| formula | space group | system | theory | remark | result | measured |
|---|---|---|---|---|---|---|
| MgO | - | substitutional nitrogen impurity at the oxygen site | r2SCAN with HSE06 band edges | this method missed its lab check on levels | zero-phonon line (ZPL) for electron capture at q = 0 3.91 eV; lattice reorganization energy λ (e⁻ capture, initial q = 0) 1.15 eV; ⟨ħω⟩ (e⁻ capture, initial q = 0) 72 meV; lower bound on the HR factor for electron capture at charge 0 16.1; classical barrier for electron capture by multiphonon emission at a center of charge 0 1.65 eV; emission FWHM at 300 K for electron capture in charge state 0 0.72 eV | - |
| step in which adsorbed MoO2Cl2 and adsorbed H react to give adsorbed MoO2Cl and adsorbed HCl on Mo(321) | - | - | optB88-vdW//rev-vdW-DF2 | this method puts whole depositions too far uphill | surface reaction energy ΔE, each adsorbate in its own cell 2.13 eV | - |
| ZnF_ads → Zn_ads + F_ads on the (110) surface of tungsten | - | - | rev-vdW-DF2 | this method missed its lab check | activation energy (Ea) relative to the adsorbed reactant state 0.04 eV | - |
| TiN(001)/m-HfO2(010)/TiN(001) stack with 7.5 extra O atoms per nm² | - | O atom (bonded to 3 Hf at 2.07 to 2.23 Å and 1 La at 2.30 Å; bonded to the added La; 4.8 Å into the monoclinic HfO2(010) from the electrode's outer plane) at La on Hf's site (3.0 Å into the monoclinic HfO2(010) from the electrode's outer plane) in a stack | r2SCAN ΔSCF | atoms' shifts narrowly missed their lab check; one small model of the interface; includes a wider rearrangement of the stack; the shift's zero is unsure by a few tenths of an eV | O 1s BE shift (zero at the mean line of defect-free monoclinic HfO2(010), 3–5.5 Å from the metal) -0.41 eV | - |
| uncovered (0001) face of ruthenium | - | surface Ru atom (bonded to 9 Ru, and to Cl of the adsorbate; level with the adsorbate-free surface's top heavy atom; one of 2 alike) beside intact adsorbed Si2Cl6, 0.99 nm⁻² coverage | RPBE ΔSCF on r2SCAN+rVV10 geometries | its lab check passed, but had no case like this; at best metastable, as a reacted form is lower | Ru 3d5/2 binding energy (referenced to the Fermi level, calibrated to one measured line) 279.70 eV; ΔEB(Ru 3d5/2) relative to the substrate line -0.30 eV | - |
| InGaZnO4 (amorphous, quench rate = 270 K/ps) | - | O atom (bonded to 3 In and 1 Ga; 3.02 Å from the defect) at an O vacancy holding two H (charge +2; as one H on metal and a hydroxyl; the missing O was bonded to 2 In and 1 Ga; nearest metals Ga at 1.8 Å, In at 2.4 Å, Zn at 2.9 Å, In at 3.0 Å and In at 3.7 Å) | HSE06 on r2SCAN geometries | such values missed their lab check; a learned potential made the glass | nuclear quadrupole coupling constant C_Q of ¹⁷O 3.42 MHz | - |
| adsorbate-free monoclinic HfO2(001) surface | - | ordered monolayer of the phosphonic acid C18H39O3P (R-PO(OH)2 → RPO3H* + H*, R = octadecyl, H* on a surface anion), molecules packed at 2.53 per nm², 2 to a cell | rev-vdW-DF2 | this kind of calculation missed its lab check; such tilts were far too large; protons moved, so the layer isn't quite the equation's product; includes a rearrangement of the surface | average inclination of the tails to the substrate normal 64.5 degrees | - |
| Si | Fd-3m, cubic | ordered substitutional alloy with Ge occupying 1/32 of the Si sites, neutral Si31Ge supercell, space group I-43m, uniaxial tension along [111], all other stress components relaxed | DFT-r2SCAN | - | tensile stress (true) at 15% extension 20.4 GPa; tensile stress (true) at 17.5% extension 21.1 GPa; tensile stress (true) at 20% extension 21.1 GPa; tensile stress (true) at 22.5% extension 20.2 GPa | - |
| H interstitial in 1:3:2 (In:Ga:Zn) amorphous In-Ga-Zn oxide | - | 168-atom model no. 2 | DFT-r2SCAN | a learned potential made the glass; not checked against measurements | mean energy over all O sites relative to the most stable form found, charge +1 0.90 eV; energy standard deviation across all O sites, charge +1 0.40 eV | - |
| β-Si3N4 | P63/m, hexagonal | silicon self-interstitial, μ_tot(q = -3) = 1 μB, μ_tot(q = -4) = 0 μB, q = -4 in a metastable atomic configuration | DD-r2SCAN | an unsure charge correction | transition level ε(3−/4−) measured from the VBM 6.26 eV; transition level ε(3−/4−) measured down from the CBM 0.69 eV | - |
| single Ta atom on S-deficient freestanding monolayer 1T-HfS2, one S atom removed from the top surface | - | - | r2SCAN+rVV10 | not checked against measurements | ΔE‡ for downward passage through the sheet, relative to the landing site on the upper face 2.35 eV; permeation barrier through the sheet from the lower side, relative to the adsorption site where the atom lands 2.79 eV | - |
| Ir_4 cluster on monolayer MoTe2 | - | most stable cluster geometry obtained, surface reaction not included | rev-vdW-DF2 | the same calculation in r2SCAN+rVV10 missed its lab check; rests on an intact structure that is metastable against reacting with the surface | per-atom dissociation energy of the supported cluster into isolated adatoms 1.18 eV; detachment energy of one atom to an isolated adatom 2.16 eV; energy per atom above the bulk-metal reference 2.88 eV; binding energy per atom relative to free atoms (positive = bound) 4.83 eV; E_frag (2 + 2 atoms, fragments adsorbed) 3.61 eV | - |
| o-Hf0.5Zr0.5O2 (Pca2₁, polar) | - | ε_biax = -3%, (001) film, one Hf16Zr16O64 SQS, monodomain, axes: 1 long, 3 along P (P = 0 in fluorite) | r2SCAN+rVV10 | not checked against measurements | elastic stiffness constant C11 495 GPa; elastic stiffness constant C22 409 GPa; elastic stiffness constant C33 437 GPa; elastic stiffness constant C23 165 GPa; elastic stiffness constant C13 155 GPa; elastic stiffness constant C12 228 GPa | - |
| gaseous Mo(CO)(NH3) | - | name: ammine(carbonyl)molybdenum | ωB97X-D3(BJ) | - | r(Mo-C) 1.968 Å; r(Mo-N) 2.334 Å; angle C-Mo-N 180 degrees | - |
| the aqueous cleavage of the Si-N bond of Si(CH3)2(NH2)-NHSiH3 (a cluster model of SiCN) by water | - | 3 further explicit waters, in pure water, direct path with no adduct | PBE0-D3(BJ)/SMD//B3LYP-D4 | this method missed its lab check | ΔG(separated reactants → reactant complex) at 25 °C 10.9 kJ/mol; G(TS) − G(separated reactants) at 25 °C for forming Si-O, breaking Si-N and transferring H 117.1 kJ/mol; ΔG(separated reactants → product complex) at 25 °C -20.0 kJ/mol | - |
| gas-phase dissociative electron attachment e⁻ + SiEt2Cl → SiEt2 + Cl⁻ | - | - | r2SCAN-D4//ωB97X-D3(BJ) | not checked against measurements | Eth (thermochemical, 0 K) 0.55 eV | - |
| 4H-SiC | - | carbon on the silicon site paired with a substitutional fluorine impurity at the carbon site, 4H polytype, charge +3, Cs symmetry, local vibrational mode: the highest of 2 | RPBE at r2SCAN's lattice | - | vibrational frequency in the harmonic approximation 1026 cm-1 | - |
| gas-phase dissociative ionization e⁻ + ZnEt(OSiH3) → Zn(OSiH3) + C2H5⁺ + 2 e⁻ | - | - | CCSD(T)//ωB97X-D3(BJ) | not checked against measurements | Eth (thermochemical, 0 K) 11.23 eV | - |
| clean Si(001)-(2×1) surface with Sb as the topmost atomic layer | - | neutral In atom on Si's site, 2.36 nm² simulation cell | HSE06-D3(BJ)//r2SCAN+rVV10 | r2SCAN+rVV10 missed its lab check; includes a rearrangement of the surface | segregation energy from the ninth to the third atomic layer (under a dimer row), negative if favourable 0.06 eV | - |
| wurtzite Al0.67Sc0.33N with In on 16.7% of the cation sites | - | stress-free, one quasi-random Al24Sc16In8N48 cell | DFT-PBEsol | the same calculation in r2SCAN+rVV10 missed its lab check | kt2 (electromechanical coupling) 18.4 % | - |
| amorphous Al2O3 with 7.2 F per nm² | - | reaction AlCl2* + F* + HCl(g) → AlCl3* + HF(g) at a top Al atom (originally bonded to 2 O and 2 F), 1.11 nm² cell | ωB97M-V//r2SCAN+rVV10 | not checked against measurements; a state may be metastable; one patch of a glass that a learned potential made; the surface is metastable, as it has a lower form | ligand-uptake reaction energy 1.11 eV | - |
| YNiGe3 | Cmmm | axes a < c < b | DFT-r2SCAN | - | cell parameter a 4.072 Å; lattice constant b 21.487 Å; c 4.083 Å | a = 4.054, b = 21.52, c = 4.062 Å (orthorhombic SmNiGe3-type, 300 K, Cmmm setting, powder x-ray diffraction with Si reference, on the paper's own axes) |
| the third transition state in the aqueous cleavage of the Si-O bond of Si(OSiH3)3-OH (a cluster model of SiO2) by HF | - | 3 further explicit waters, etchant at 1 mol/L, associative path; at this point: Si-O breaks | B3LYP-D4/C-PCM | - | interatomic distance r(Si-O) for the bond to the departing group 2.165 Å; abs(ν_imag) 73 cm-1 | - |
| amorphous indium zinc oxide with an atomic In:Zn ratio of 1:3 | - | O atom (bonded to 4 Zn; 3.28 Å from the defect) at an O vacancy (charge +2; the missing O was bonded to 4 Zn; nearest metals Zn at 2.4 Å, Zn at 2.5 Å, Zn at 2.6 Å, Zn at 2.6 Å and Zn at 3.3 Å) | DFT-r2SCAN | such values missed their lab check; a learned potential made the glass; includes a lasting rearrangement of the glass | nuclear quadrupole coupling constant C_Q of ¹⁷O 2.24 MHz; quadrupole asymmetry parameter η 0.76 | - |